First-principles data

We ran LDA on CaO<sub>2</sub>Zn [R3m, No. 160] (R3m ordered phase, 38% dissimilar pairs) and found that its electron band mass is 0.38 m0. When In<sub>2</sub>NP [P3m1, No. 156] is calculated with MACE-MPA-0 (machine-learned potential), the lowest Γ-point phonon frequency excluding acoustic modes (imaginary reported as negative) is 62.50 1/cm. We ran mBJ on PbTe<sub>2</sub>Zn [I4/mcm, No. 140] and found that its calculated minimum direct energy gap is 0.362 eV. We ran MACE-MPA-0 (machine-learned potential) on B3NPAs [Cm] (at 2.5 GPa) and found that its volume is 10.5 Å³ per atom. When CaO<sub>6</sub>Sc<sub>2</sub>Zr [P4/mmm, No. 123] is calculated with PBE0, the calculated band gap is 3.33 eV. When CoFe<sub>6</sub>Pt [P4/mmm, No. 123] (under uniaxial strain of -2% in the [110] direction) is calculated with PBE, the average transverse strain is 0.749 %. We ran PBEsol on AuCs<sub>3</sub>Te [P6<sub>3</sub>/mmc, No. 194] and found that its hole effective mass (harmonic mean over directions) is 2.680 m0. When C<sub>6</sub>GeSi<sub>5</sub> [P3m1, No. 156] (same cell size and shape as PbSi<sub>5</sub>C<sub>6</sub>) is calculated with PBE, the hole effective mass (harmonic mean over directions) is 0.552 m0. We ran PBE on LuO<sub>6</sub>ScY<sub>2</sub> [P3m1, No. 156] ((0001) plane strained biaxially by +0.75%) and found that its out-of-plane strain ε<sub>⊥</sub> for the (0001) orientation is -0.824 %. We ran PBEsol on Cd2As2O7 [C2/m] (on the lattice of Zn2As2O7) and found that its mean nearest-neighbour distance is 1.751 Å and its ⟨d<sub>NN</sub>⟩ (Cd site, 6-fold coordination) is 2.176 Å. When Cd<sub>3</sub>Pt<sub>3</sub>Sn<sub>2</sub> [Pm, No. 6] (under uniaxial strain of +3% in the [001] direction) is calculated with PBEsol, the lattice parameter a is 5.707 Å, the lattice parameter b is 4.224 Å, the crystallographic density D<sub>x</sub> is 12.42 g/cm3, the mean nearest-neighbour distance is 2.707 Å, the shortest Sn–neighbor distance in the first coordination shell is 2.632 Å and the average transverse strain is -0.938 %. When LaBiS3 [P3m1] is calculated with PBE, the ΔH<sub>f</sub> is -1.20 eV per atom. We ran SevenNet-l3i5 (machine-learned potential) on N<sub>5</sub>Nb<sub>4</sub>Ti [I4/mmm, No. 139] (ε<sub>biax</sub> = +1% in the (100) plane, all other strains zero) and found that its strain energy per atom is 3.567 meV atom⁻¹ and its mean biaxial stress (tension positive) is 5.167 GPa. We ran mBJ on lead titanate [Amm2, No. 38] and found that its calculated band gap is 2.79 eV. We ran PBE on Hf<sub>3</sub>N<sub>8</sub>Si<sub>3</sub> [Pm, No. 6] and found that its volume is 13.4 Å³ per atom. We ran r2SCAN on BiSn [Fm-3m, No. 225] (remark: without LO-TO splitting) and found that its highest optical phonon frequency at Γ is 68 1/cm. When KNaS<sub>6</sub>Ta<sub>2</sub> [P4/mmm, No. 123] (under 2 GPa) is calculated with r2SCAN+D3(BJ), the volume is 21.7 Å³ per atom. When moschelite (HgI) [I4/mmm] (at 2 GPa) is calculated with rev-vdW-DF2, the volume is 32.7 Å³ per atom. When HgI (I4/mmm) at ambient pressure is measured, the volume is 34.92 Å³/atom (150 K, diffraction). When HfMoGe2 [Immm] is calculated with MACE-MPA-0 (machine-learned potential), the Γ-point frequency of the computational cell's topmost phonon branch is 228.7 1/cm. We ran PBE+D3(BJ) on GeN<sub>4</sub>Si<sub>2</sub> [P2<sub>1</sub>/m, No. 11] and found that its hole effective mass (harmonic mean over directions) is 1.102 m0. We ran MACE-MPA-0 (machine-learned potential) on Cu<sub>2</sub>InO<sub>4</sub>Sc [P-3m1, No. 164] and found that its C<sub>44</sub> is 15.24 GPa, its ν (Hill average) is 0.366, its longitudinal sound speed in the polycrystalline material is 5.684 km/s, its S-wave velocity of the polycrystalline material is 2.611 km/s and its Debye temperature from elastic wave velocities is 365.8 K. We ran rev-vdW-DF2 on omega-titanium and found that its volume is 16.8 Å³ per atom. In the lab, Ti (P63/mmc) shows a volume of 17.66 Å³/atom (diffraction). When MnS2 [Pa-3] (no spin) is calculated with r2SCAN (remark: doubtful: the average over energy may be far from the value at the Fermi level itself, and can even change the other way), the electronic density of states near the Fermi level (within about 0.4 eV) is 1.369 states/eV per atom. We ran HSE06 on a 2D sheet of Bi1 Ge1 Sb1 Te4 (under an in-plane biaxial strain of -2%) (remark: doubtful) and found that its CBM depth below vacuum is 3.99 eV.